{"formula": "L10 FeNi", "xc": "rev-vdW-DF2", "net spin moment [μB/atom]": 1.54, "expt.": "FeNi (alloy, Fm-3m): saturation moment per atom 1.64 μB (magnetic induction)"}
{"formula": "layered LiTiO2", "xc": "PBE", "DOS near EF (about ±0.4 eV) [states/eV per atom]": 0.402}
{"formula": "Li-Ir-Ga compound LiIrGa2", "sg": "I4/mmm, No. 139", "case": "Pd_Ir, biaxial ε∥ = +1.5% on (001), 12.5% Pd", "xc": "PBEsol", "cell parameter a [Å]": 4.330, "length of lattice vector c [Å]": 5.914, "average nearest-neighbor distance at the 14-coordinate dopant site [Å]": 2.811, "volume change per atom [%]": 0.352}
{"formula": "LuAlO3 (LuAP)", "sg": "R3c, No. 161", "xc": "LDA", "remark": "doubtful: it includes the strain energy of another functional's geometry", "formation enthalpy [eV atom⁻¹]": -3.61}
{"formula": "barium strontium titanium oxide Ba2SrTi3O9", "sg": "Pm, No. 6", "case": "Ti_Ba^× (site 2 of 2), 30-atom supercell", "xc": "r²SCAN+D3(BJ)-ATM", "remark": "doubtful: the moment doesn't fit the electron count, so bands are partly filled on this k-mesh", "net spin magnetic moment per cell [Bohr magnetons]": 1.875, "largest local magnetic moment (spin contribution) [Bohr magnetons]": 0.785}
{"formula": "TlAgAl2F8", "sg": "I4/mmm", "xc": "r²SCAN", "cell volume per atom [Å³/atom]": 13.3}
{"formula": "SnGeSi4", "sg": "P-1, No. 2", "case": "Si_Ge^×, pure-element reservoirs, 36-atom supercell", "xc": "vdW-DF-cx", "remark": "doubtful: it includes the strain energy of another functional's geometry", "energy of formation [eV]": 0.00}
{"formula": "wurtzite ZnO", "sg": "P63mc", "case": "(10-10) surface, 5.7 Å film", "xc": "r²SCAN", "E_vac − E_VBM [eV]": 5.91, "expt.": "ionisation energy 7.82 eV ((10-10) face)"}
{"formula": "NiSi (nickel monosilicide)", "case": "slab cut parallel to the (001) plane, ≈11 Å thick, Ni → Pt substitution at the outermost Ni sites", "xc": "optB88-vdW", "workfunction [eV]": 4.93}
{"formula": "Li2PtF6 (lithium hexafluoroplatinate(IV))", "sg": "P4_2/mnm, No. 136", "case": "(001) face, t_film = 4.6 Å", "xc": "LDA", "electron affinity (EA) [eV]": 4.37}
{"formula": "Al2GeSiO7", "sg": "Cm, No. 8", "case": "(010) face, t_film = 3.9 Å", "xc": "rigid-ion Morse (force field)", "remark": "doubtful: the cell's symmetry or starting geometry may have kept it from a lower structure", "surface energy [J/m2]": 2.70}
{"formula": "cadmium zinc telluride CdZnTe2", "sg": "P3m1, No. 156", "case": "(11-20) face, t_film = 4.4 Å", "xc": "PBEsol", "surface energy [J/m2]": 0.23}
{"formula": "titanium ruthenium oxide TiRuO4", "sg": "Cmmm, No. 65", "case": "(010) face, t_film = 6.6 Å", "xc": "PBEsol", "net spin moment [μB/atom]": 0.14}
{"formula": "Ti2Al2CN", "sg": "Imm2, No. 44", "case": "(010) face, t_film = 8.3 Å", "xc": "PBE", "calculated band gap [eV]": 0.00}
{"formula": "Ti2HfCN2", "sg": "I4/mmm, No. 139", "case": "vanadium atom occupying a Ti lattice site, substituted fraction x = 1/10", "xc": "PW91", "remark": "doubtful: it includes the strain energy of another functional's geometry", "ΔE_sub [eV]": 1.50}
{"formula": "PbCdTe2", "sg": "R-3m", "case": "(11-20) surface, 4.4 Å film", "xc": "PBE", "electron affinity (EA) [eV]": 3.66}
{"formula": "GaTeCl", "sg": "Pnnm, No. 58", "case": "free-standing 2D crystal, 2-layer", "xc": "PBE+D3(BJ)", "E_vac − E_VBM [eV]": 6.53}
{"formula": "scandium iridium silicide Sc4Ir7Si6", "sg": "Im-3m, No. 229", "case": "Hf_Sc, substituted fraction x = 1/8", "xc": "r²SCAN", "cell parameter a [Å]": 8.024, "average nearest-neighbor distance at the 12-coordinate dopant site [Å]": 2.864, "volume change per atom [%]": 0.024}
{"formula": "GaP (gallium phosphide)", "xc": "PBEsol+D3", "B0 [GPa]": 90, "expt.": "bulk modulus 91.43 GPa"}
{"formula": "nickel aluminum germanide Ni9Al2Ge", "sg": "P-3m1, No. 164", "case": "(0001) face, t_film = 18.3 Å", "xc": "PBEsol", "largest local magnetic moment (spin contribution) [Bohr magnetons]": 0.004}
{"formula": "Th2SiGeO8", "sg": "I-4m2, No. 119", "xc": "r²SCAN", "cell parameter a [Å]": 7.210, "length of lattice vector c [Å]": 6.437}
{"formula": "hexagonal zinc sulfide", "case": "(11-20) face, t_film = 7.7 Å", "xc": "PBE", "E_vac − E_VBM [eV]": 6.22, "expt.": "ZnS (phase not stated): ionisation energy 7.5 eV"}
{"formula": "TaC (tantalum carbide)", "sg": "I4/mmm, No. 139", "case": "N_C, -2% (001) epitaxial strain, dopant fraction 1/16", "xc": "PBE", "remark": "doubtful: the k-mesh, or the interpolation on it, may be too coarse", "DOS near EF (about ±0.4 eV) [states/eV per atom]": 0.294}
{"formula": "SnPtS2Se2", "sg": "Pm, No. 6", "case": "free-standing 2D crystal, 2-layer", "xc": "PBE+D3(BJ)", "calculated band gap [eV]": 0.81}